Simulation summary

Ti$_{3}$Cu$_{4}$ (I4/mmm, no. 139) (under uniaxial strain of +1.5% in the [110] direction, other dimensions fixed) was studied in SOGGA, where its DOS near E$_{F}$ (about ±0.2 eV) equals 0.546 states/eV per atom, its spin polarization near the Fermi level equals 3.73 % and its maximum site-projected spin moment equals 0.243 Bohr magnetons. Experimentally, unstrained Ti3Cu4 (I4/mmm) has an ordered moment of 0.17 μB (single crystal, for Ti, 5 K, single-crystal neutron diffraction).